Simulation summary

vdW-DF2 run on CuInW₂Se₈ (C2/c, no. 15) finished: calculated band gap = 0.00 eV
DFT-r2SCAN run on In₃AlSb₃P (P3m1, no. 156) finished: energy of formation = -0.23 eV/atom
DFT-PBEsol run on Os₂PO₅ (I4₁/amd, no. 141), -3% uniaxial strain parallel to [001] (remark: doubtful) finished: energy relative to the unstrained cell = 4.588 meV/atom
DFT-HSE06 run on SrTa2O6 (P4/mmm) finished: lattice constant a = 3.929 Å, lattice constant c = 7.957 Å, density = 7.375 g/cm³, mean distance to the nearest neighbour = 2.044 Å, shortest distance from Ta to its first shell of neighbours = 1.906 Å, longest distance from Ta to its first shell of neighbours = 2.073 Å
DFT-HSE06 run on FeSeO (P2₁/c, no. 14), external pressure of 10 GPa finished: calculated smallest direct gap = 2.985 eV
TM run on MgZn3Cd2S2Se4 (Cm) finished: calculated smallest direct gap = 1.335 eV
DFT-r2SCAN run on Y₂SnC (P6₃/mmc, no. 194) finished: volume = 22.5 Å³/atom
DFT-r2SCAN run on TiRhCoTl (I4̄m2, no. 119), with the lattice vectors of TiRhCoCd finished: density of states within about 0.2 eV of the Fermi level = 0.376 states/eV per atom, mean Fermi velocity = 4.331 10⁵ m/s, spin polarisation near the Fermi level = 66.29 %, shear modulus (Hill average) = 66.48 GPa, Young's modulus (Hill average) = 181.4 GPa, largest spin moment on one atom = 1.357 μB
SevenNet-l3i5 (machine-learned potential) run on NiCo4Ge2 (R-3m), +1.5% biaxial strain in the (0001) plane, other dimensions held finished: energy relative to the unstrained cell = 6.779 meV/atom, mean in-plane stress, positive in tension = 5.692 GPa
CHGNet 0.3.0+D3(BJ) (machine-learned potential) run on InBiTa₂O₈ (I4̄, no. 82) (remark: without LO-TO splitting) finished: top optical phonon = 798 cm-1
DFT-PBEsol run on Ti₄VIn₃ (I4/mmm, no. 139), [100] axis strained by +3%, remaining dimensions unchanged finished: density of states within about 0.2 eV of the Fermi level = 0.645 states/eV per atom, energy relative to the unstrained cell = 9.590 meV/atom, uniaxial stress, positive in tension = 5.682 GPa
HSE06+D3 run on krypton (Fm3̄m, no. 225) finished: calculated band gap = 8.65 eV; vs lab value: Kr (solid, Fm-3m): band gap = 11.7 eV (20 K, optical absorption)
DFT-HSE06 run on LiNbO3-type zinc metatitanate, +1.5% [0001]/[11̄00] shear strain finished: calculated band gap = 4.60 eV; vs lab value: unstrained ZnTiO3 (R-3): band gap = 3.1 eV
r2SCAN+D3(BJ) run on Ag₁₅P₄S₁₆Cl₃ (I4̄3d, no. 220), ε_biax = -1.5% in the (110) plane (remark: doubtful: the cells may differ in a second way, such as a distortion that only some of them made, so their differences needn't come from the stated change) finished: volume = 21.1 Å³/atom; vs lab value: unstrained Ag15P4S16Cl3 (I-43d): volume = 21.49 Å³/atom (diffraction)
DFT-PBEsol run on BaNbP₂ (R3̄m, no. 166) finished: density of states within about 0.2 eV of the Fermi level = 0.599 states/eV per atom, mean Fermi velocity = 3.784 10⁵ m/s, shear modulus (Hill average) = 52.24 GPa, Young's modulus (Hill average) = 131.2 GPa, elastic constant C11 = 144.2 GPa, elastic constant C12 = 41.44 GPa
rev-vdW-DF2+U run on GeHfO₃ (Pm3̄m, no. 221) finished: volume = 13.6 Å³/atom
MACE-MPA-0 (machine-learned potential) run on SFMO (P4/mmm, no. 123), ordered, space group P4/mmm, 33% unlike pairs finished: volume = 13.0 Å³/atom; vs lab value: Sr2FeMoO6 (I4/mmm): volume = 12.28 Å³/atom (diffraction)
r2SCANh run on bismuth niobate (I4₁/a, no. 88) finished: calculated band gap = 4.05 eV; vs lab value: BiNbO4 (phase not stated): band gap = 3.5 eV
DFT-PBEsol run on TaMnIr2 (Pmmm), at 4 GPa (remark: not the ground state) finished: lattice constant a = 3.745 Å, lattice constant b = 3.855 Å, lattice constant c = 3.868 Å, density = 18.45 g/cm³, mean distance to the nearest neighbour = 2.687 Å, shortest distance from Mn to its first shell of neighbours = 2.687 Å
DFT-HSE06 run on Mg₂AgAlS₄ (Aem2, no. 39) finished: calculated band gap = 2.77 eV
DFT (LDA) run on ScCoBC (Pmc2₁, no. 26) (remark: doubtful: it includes the strain energy of another functional's geometry) finished: energy of formation = -0.40 eV/atom
PBEsol+DMFT run on Ba₂VO₃H (Immm, no. 71), external pressure of 3 GPa finished: largest lasting moment of a d shell in the paramagnet = 1.964 μB, largest instantaneous moment of a d shell = 2.214 μB
B3LYP run on Cs4RbCuSb2 (R-3m), -1% uniaxial strain along [1-100] finished: calculated smallest direct gap = 1.904 eV
DFT-PBEsol run on Pb₄Ge₃Sn (Cmm2, no. 35) finished: reflectance at 589 nm = 51.28 %, refractive index at 589 nm = 4.197, extinction coefficient at 589 nm = 2.729, refractive index at 193 nm = 0.668, extinction coefficient at 193 nm = 1.864